{"formula": "cubic perovskite BaNbO3", "expt.": "volume = 13.18 Å³/atom (diffraction)", "xc": "PET-OMAD-S (machine-learned potential)", "average volume per atom [Å³ per atom]": 13.6}
{"formula": "Mn5Si3-type Y5Si3", "case": "-0.5% uniaxial strain along [0001]", "xc": "r2SCAN", "mean lateral strain ε_lat [%]": 0.078}
{"formula": "Pt5TlAs", "sg": "P4/mmm", "xc": "LDA", "remark": "doubtful: it includes the strain energy of another functional's geometry", "enthalpy of formation [eV/atom]": -0.05}
{"formula": "BaCd2P2", "sg": "No. 164", "case": "+1.6% biaxial strain in the (0001) plane", "expt.": "unstrained BaCd2P2 (P-3m1): band gap = 1.46 eV (powder, photoluminescence)", "xc": "HSE06", "theoretical direct gap Eg,dir [eV]": 1.121}
{"formula": "SrGe6N8", "sg": "No. 44", "case": "on the lattice of SrSi6N8", "xc": "r2SCAN", "orientationally averaged effective hole mass (harmonic average) [m₀]": 1.204}
{"formula": "ordered W0.5Mo0.5Se2", "case": "nanosheet, +0.8% biaxial strain in its plane", "xc": "optB86b-vdW", "effective mass of electrons [m₀]": 0.42}
{"formula": "YCr6Ge6", "sg": "No. 191", "xc": "PBE", "average volume per atom [Å³ per atom]": 14.4}
{"formula": "K2WO4", "sg": "No. 12", "xc": "PBEsol", "minimum first-shell distance around O [Å]": 1.792, "maximum distance from O to its first-shell neighbors [Å]": 1.795}
{"formula": "B2 RuAl", "xc": "RPBE", "near-Fermi-level density of states (DOS, window half-width ≈ 0.2 eV) [states/eV per atom]": 0.827, "mean carrier speed at the Fermi energy [10⁵ m/s]": 5.343}
{"formula": "L12 Ni3Mn", "expt.": "volume = 11.60 Å³/atom (diffraction)", "xc": "AM05", "average volume per atom [Å³ per atom]": 10.6}
{"formula": "ordered Cd0.5Zn0.5Se", "sg": "No. 156", "xc": "BLYP", "remark": "without LO-TO splitting", "maximum zone-center phonon frequency (no LO-TO splitting) [cm-1]": 204}
{"formula": "LaTaO4", "sg": "Cmc21", "expt.": "a = 3.935, b = 14.757, c = 5.633 Å (diffraction, on the paper's own axes)", "xc": "LDA", "a-axis length [Å]": 3.925, "unit-cell edge length b [Å]": 14.49, "lattice parameter c [Å]": 5.561, "density [g/cm3]": 8.064, "average nearest-neighbor distance [Å]": 2.008}
{"formula": "LiTaO3", "sg": "Cmcm", "case": "-3% biaxial strain in the (100) plane", "expt.": "unstrained LiTaO3 (R3c): volume = 10.57 Å³/atom (293 K, diffraction)", "xc": "optB88-vdW", "average volume per atom [Å³ per atom]": 13.6}
{"formula": "NbWCo4", "sg": "No. 216", "case": "-0.75% uniaxial strain along [110]", "xc": "MACE-MPA-0 (machine-learned potential)", "E(ε) − E(0) [meV per atom]": 0.512, "tension-positive uniaxial stress [GPa]": -1.778}
{"formula": "L12 NbRu3", "sg": "No. 221", "xc": "PBEsol", "near-Fermi-level density of states (DOS, window half-width ≈ 0.2 eV) [states/eV per atom]": 1.093, "mean carrier speed at the Fermi energy [10⁵ m/s]": 4.962}
{"formula": "Ag5InSnSb", "sg": "Pmm2", "xc": "PET-OMAD-S (machine-learned potential)", "remark": "without LO-TO splitting", "maximum zone-center phonon frequency (no LO-TO splitting) [cm-1]": 144}
{"formula": "zinc-blende GaAs", "case": "+0.75% biaxial strain in the (110) plane", "xc": "MACE-MPA-0 (machine-learned potential)", "E(ε) − E(0) [meV per atom]": 1.063, "average of the two in-plane principal stresses (tension taken as positive) [GPa]": 0.948}
{"formula": "orthorhombic PtSi", "sg": "Pnma", "case": "+1.5% biaxial strain in the (001) plane", "expt.": "unstrained PtSi (B31, Pnma): band gap = 0 eV (a metal, no gap)", "xc": "AM05", "theoretical band-gap energy [eV]": 0.00}
{"formula": "rhombohedral BiAlO3", "sg": "No. 161", "xc": "r2SCAN+rVV10", "remark": "doubtful: it includes the strain energy of another functional's geometry", "enthalpy of formation [eV/atom]": -2.39}
{"formula": "YSc2GaN4", "sg": "No. 139", "xc": "LDA", "effective mass of electrons [m₀]": 0.29}
{"formula": "Fe3Si", "sg": "No. 225", "expt.": "ordered moment = 2.15 μB (Cu2MnAl type, for Fe, Fe II site)", "xc": "PBEsol", "near-Fermi-level density of states (DOS, window half-width ≈ 0.2 eV) [states/eV per atom]": 0.778, "mean carrier speed at the Fermi energy [10⁵ m/s]": 2.493, "spin polarization near the Fermi level [%]": -8.49, "largest atomic spin magnetic moment [μB]": 2.531}
{"formula": "ZrPtS4", "case": "nanosheet, +2% uniaxial strain in its plane, at right angles to a shortest lattice vector", "xc": "LDA", "ionization potential (IP) [eV]": 6.19}
{"formula": "ordered Hf0.25Ti0.75O2", "sg": "No. 12", "case": "+2.4% biaxial strain in the (001) plane", "xc": "GFN1-xTB (tight binding)", "average volume per atom [Å³ per atom]": 9.9}
{"formula": "GeSb2Se4", "case": "nanosheet, +1.6% biaxial strain in its plane", "xc": "r2SCAN+rVV10", "remark": "doubtful", "CBM depth below vacuum [eV]": 4.99}